At the PBEsol+D3(BJ) level, silver bifluoride (R-3m, #166) shows a min. optical phonon freq. at Γ (imag. as negative) of 112.8 1/cm. At the MACE-MPA-0 (machine-learned potential) level, ordered Si0.75Ge0.25O2 (Cmmm, #65) shows an E_form of -2.5 eV atom⁻¹. At the PBE level, CaMn2O5Sr (Pmmm, #47) (remark: doubtful: it includes the strain energy of another functional's geometry) shows an E_form of -2.3 eV atom⁻¹. At the PBE level, Bi2Sn3 (Pn-3m, #224) shows a V/N of 39 Å3/atom. At the PBE level, vanadium dioxide (P4_2/mnm, #136) (fixed NbO2 cell) shows an average nearest-neighbor distance of 1.949 Å and an average of the 6 shortest interatomic distances from the V site of 2.034 Å. At the BLYP level, a sheet of TaS2 (+0.8% biaxial strain in its plane) shows a DOS near E_F (about ±0.2 eV) of 0.642 states/eV per atom, a strain energy E_s of 1.576 meV atom⁻¹ and a mean in-plane 2D stress (positive = tensile) of 0.801 N/m. According to PBEsol, MgMnO3 (R-3) has a V/N of 10 Å3/atom. At the PBE level, Ba2O9SrZr3 (P4/mmm, #123) shows a CBM effective mass of 0.50 m_0. At the LDA level, KCrS2 (R-3m) (-2.4% biaxial strain in the (0001) plane) shows a largest single-site spin moment (m_max) of 2.873 μ_B. Measurements on unstrained KCrS2 (R-3m) find an ordered moment of 3.04 μB (powder, for Cr, neutron diffraction). According to PBE+D3(BJ), AsBi2Se3 (P3m1, #156) has a V/N of 27 Å3/atom. At the SevenNet-l3i5 (machine-learned potential) level, Cr2WMoN4 (P3m1) (remark: without LO-TO splitting) shows a top zone-centre optical mode of 728 1/cm. According to PBE, Ge2Pb2ScTa (C2, #5) ((100)-plane biaxial strain: +3%) has a theoretical energy band gap of 0.0 eV. At the rVV10 level, MoS2Se2Ti (P3m1, #156) shows a V/N of 21 Å3/atom. At the PBEsol level, FeMn3Ni4 (P4/mmm, #123) ((001)-plane biaxial strain: -2%) shows a lattice strain perpendicular to the (001) planes of 3.252 %. At the PBE level, hafnium germanate (P-4m2, #115) shows a V/N of 11 Å3/atom. When HfGeO4 (I41/a) is measured, the volume is 10.34 Å³/atom (diffraction). At the MEAM (force field) level, CoFe6Mn (Pmm2, #25) (under 8 GPa pressure) shows a V/N of 11 Å3/atom. At the PBE level, a two-dimensional (2D) nanosheet of ordered GeS0.5Se0.5 shows an E_vac − E_CBM of 3.4 eV. At the LDA level, ordered Al0.25Ga0.75Sb (Cm, #8) (remark: doubtful: the gap is so narrow that the bands may be crossed or inverted) shows a theoretical lowest direct bandgap of 0.126 eV. At the LAK level, HfSi6TiW (P2, #3) shows a DOS near E_F (about ±0.2 eV) of 0.225 states/eV per atom. At the r²SCAN level, Pb2TiSnO6 (P4/mmm) (remark: doubtful) shows a CBM effective mass of 0.76 m_0. According to PBEsol, NiPd2PtSi4 (Pm, #6) (uniaxially strained by +2% along [010]) has an a-axis lattice constant of 5.422 Å, a unit-cell parameter b of 3.542 Å, a lattice constant c of 5.847 Å, a crystallographic density D_x of 8.561 g/cc, an average nearest-neighbor distance of 2.373 Å and a shortest Pt–neighbor distance in the first coordination shell of 2.355 Å. According to r²SCAN, Mo6SbSe8 (R-3, #148) (fixed Mo6SbS8 cell) has a theoretical energy band gap of 0.0 eV. At the PBEsol level, W2C (P-31m) (-1.2% biaxial strain in the (10-10) plane) shows a V/N of 12 Å3/atom. According to PBEsol, 15R-zinc sulfide (shear strain of +3.38% between the [1-100] and [0001] directions) has a CBM effective mass of 0.17 m_0. Experimentally, unstrained ZnS (phase not stated) has an electron mass of 0.28 m_e (300 K).